At the DFT-r2SCAN level, CuScO (#143) shows an enthalpy of formation of -2.13 eV per atom.
At the DFT-r2SCAN level, cesium perchlorate (#141) shows an enthalpy of formation of -0.75 eV per atom. As measured, CsClO4 (Pnma) has a formation enthalpy of -443.1 kJ/mol (298.15 K, evaluated thermochemical table).
According to r2SCAN+rVV10, BiNbSe4 (P2/c) has an enthalpy of formation of -0.54 eV per atom.
At the r2SCAN+rVV10 level, BiOS (P21/m) (no spin) shows an enthalpy of formation of -0.97 eV per atom.
At the r2SCAN+U level, spinel nickel germanate shows an enthalpy of formation of -1.59 eV per atom.
According to DFT-r2SCAN, Hf3WN6 (P21/c) (no spin) has an enthalpy of formation of -1.33 eV per atom.
At the rev-vdW-DF2 level, Si2Te3 (C2/c) shows an enthalpy of formation of -0.02 eV per atom. In experiments on Si2Te3 (P-31c), the formation enthalpy is -18.6 kcal/mol (298 K).
According to r2SCAN+U, Ni2Ga2O5 (#2) has an enthalpy of formation of -1.76 eV per atom.
According to DFT-r2SCAN, Ta2BeC (#194) has an enthalpy of formation of -0.34 eV per atom.
At the r2SCAN+rVV10 level, BiMg3O5 (#2) shows an enthalpy of formation of -2.36 eV per atom.
According to DFT-r2SCAN, Mg2Ga2O3 (#12) has an enthalpy of formation of -2.14 eV per atom.
At the DFT-r2SCAN level, BaSrY2S5 (#62) shows an enthalpy of formation of -2.44 eV per atom.
At the r2SCAN+rVV10 level, AgRuS3 (P21/c) shows an enthalpy of formation of -0.44 eV per atom.
At the r2SCAN+rVV10 level, Sn2Nb2O5 (#12) shows an enthalpy of formation of -2.18 eV per atom.
At the DFT-r2SCAN level, CuCoSe2 (#160) (spin-restricted) shows an enthalpy of formation of -0.10 eV per atom.
According to r2SCAN+rVV10, Ag2CdGeTe2Se2 (C2) has an enthalpy of formation of -0.25 eV per atom.